Simulation summary

Task: estimate the DFT (r2SCAN) result for YIr2In [P6_3/mmc, hexagonal] (ε_[1-100] = +4.5%, uniaxial).
Answer: volume 20.0 Å^3/atom

Task: estimate the SevenNet-l3i5 (machine-learned potential) result for TiIrO4 [Cmmm, orthorhombic].
Answer: volume 10.9 Å^3/atom

Q: What does DFT (r2SCAN) give for Cu4SiGeTe6 [Cm, monoclinic] (biaxially strained by -2.4% in the (100) plane)?
A: The volume is 25.6 Å^3/atom.

Task: estimate the PET-OMat-S (machine-learned potential) result for Sr3Fe2O4Cl2 [I4/mmm, tetragonal].
Answer: volume 17.2 Å^3/atom

Task: estimate the SCAN result for InAlN2 [P3m1, trigonal].
Answer: volume 12.9 Å^3/atom

Q: What does DFT (PBEsol) give for ReMo3O12 [Im-3m, cubic]?
A: The volume is 13.5 Å^3/atom.

Task: estimate the r2SCAN+D3(BJ) result for Mg2NF [I4_1/amd, tetragonal].
Answer: volume 10.7 Å^3/atom
Experiment gives it a volume of 11.00 Å³/atom (diffraction).

Q: What does r2SCAN+D3(BJ) give for C16H8N2 [P-1, triclinic]?
A: The volume is 10.1 Å^3/atom.
Experimentally, C16H8N2 (P-1) has a volume of 10.38 Å³/atom (103 K, diffraction).

Q: What does DFT-LDA give for LuIrAl [P-62m, hexagonal]?
A: The volume is 17.5 Å^3/atom.

Q: What does vdW-DF3-opt2 give for SrGa2As2 [R-3m]?
A: The volume is 24.6 Å^3/atom.

Q: What does PET-OMat-S (machine-learned potential) give for FePt5 [C2/m, monoclinic] (biaxially strained by -1% in the (100) plane)?
A: The volume is 15.0 Å^3/atom.

Task: estimate the MACE-MPA-0 (machine-learned potential) result for CdHg4SeTe4 [Imm2] (-3% biaxial strain in the (001) plane).
Answer: volume 34.8 Å^3/atom

Task: estimate the PET-OMAD-S (machine-learned potential) result for Ca8Mg5Zn [Cmmm] (at 4 GPa).
Answer: volume 27.2 Å^3/atom

Task: estimate the SCAN result for MgZnSe2 [P4/mmm, tetragonal].
Answer: volume 19.5 Å^3/atom

Q: What does DFT (PBEsol) give for HfMnSb [P4/nmm]?
A: The volume is 18.1 Å^3/atom.

Q: What does DFT (PBEsol) give for In4GaAsSb4 [Imm2, orthorhombic] (biaxially strained by -0.8% in the (001) plane)?
A: The volume is 31.9 Å^3/atom.

Q: What does MACE-MPA-0+D3(BJ) (machine-learned potential) give for urea (CH4N2O) (P = 3 GPa)?
A: The volume is 8.4 Å^3/atom.
In experiments on CH4N2O (P-421m) at ambient pressure, the volume is 9.11 Å³/atom (293 K, diffraction).

Task: estimate the DFT (PBEsol) result for Nd2CuO4 [I4/mmm, tetragonal].
Answer: volume 12.7 Å^3/atom
When it is measured, the volume is 13.53 Å³/atom (diffraction).

Q: What does PET-MAD-S 1.6+D3(BJ) (machine-learned potential) give for Zn4HgSeTe4 [P1, triclinic]?
A: The volume is 28.0 Å^3/atom.

Task: estimate the WC result for Sr5Ca [P4/mmm, tetragonal].
Answer: volume 47.4 Å^3/atom

Task: estimate the DFT (r2SCAN) result for Sn2Si4C5Ge [Pmm2, orthorhombic] (P = 5 GPa).
Answer: volume 13.1 Å^3/atom

Q: What does MACE-MPA-0 (machine-learned potential) give for FeCo4Ga3 [R-3m, rhombohedral] (biaxially strained by -3% in the (0001) plane)?
A: The volume is 11.5 Å^3/atom.

Task: estimate the DFT (r2SCAN) result for Lu2Sn2O7 [Fd-3m, cubic] (P = 4 GPa).
Answer: volume 12.2 Å^3/atom

Q: What does SevenNet-l3i5 (machine-learned potential) give for MnNi2Co [I4/mmm, tetragonal]?
A: The volume is 11.2 Å^3/atom.

Q: What does hybrid DFT (HSE06) give for CoNi3Cu2 [P-3m1] (remark: doubtful)?
A: The volume is 11.9 Å^3/atom.

Task: estimate the DFT (r2SCAN) result for Y8ON [C2, monoclinic] (biaxially strained by +1.5% in the (010) plane).
Answer: volume 29.9 Å^3/atom

Task: estimate the HSE06+D3 result for C4H6I2N2Zn [Cmcm, orthorhombic] (P = 2 GPa).
Answer: volume 15.0 Å^3/atom
Measurements on C4H6I2N2Zn (Cmcm) at ambient pressure find a volume of 17.37 Å³/atom (220 K, diffraction).

Task: estimate the TPSS result for MgCa [Pm-3m, cubic].
Answer: volume 31.1 Å^3/atom

Q: What does AM05 give for MoSiC2 [P-4m2, tetragonal] (P = 5 GPa)?
A: The volume is 11.3 Å^3/atom.

Task: estimate the DFT (r2SCAN) result for Pb3ZrTi2O9 [Pm, monoclinic] (ε_[001] = +0.8%, uniaxial).
Answer: volume 13.5 Å^3/atom

Task: estimate the HSE12s result for Au4Ag2Cd3 [C2/m, monoclinic] (biaxially strained by -0.8% in the (010) plane).
Answer: volume 18.7 Å^3/atom

Task: estimate the DFT (r2SCAN) result for SnCd2STe2 [Imm2].
Answer: volume 26.9 Å^3/atom